First-principles data

Al3CoHf2 (#194) was studied in GGA-PBE, where its mean atomic volume equals 16.2 Å^3/atom.

When unstrained O2Sn (P42/mnm) is measured, the volume is 11.91 Å³/atom (diffraction). rutile O2Sn (+1.5% biaxial strain parallel to (001)) was studied in PET-MAD-S 1.6 (machine-learned potential), where its mean atomic volume equals 12.3 Å^3/atom.